SCAN gives D024 ZrPd$_3$ a volume of 15.8 A^3/atom. Measurements on it find a volume of 15.74 Å³/atom (diffraction).

DFT (PBEsol) predicts that rhombohedral PtTe [R$\bar{3}$m] has a sound velocity, longitudinal of 3.03 km s⁻¹, a v$_T$ of 1.55 km s⁻¹ and a T$_{Debye}$ of 179 K.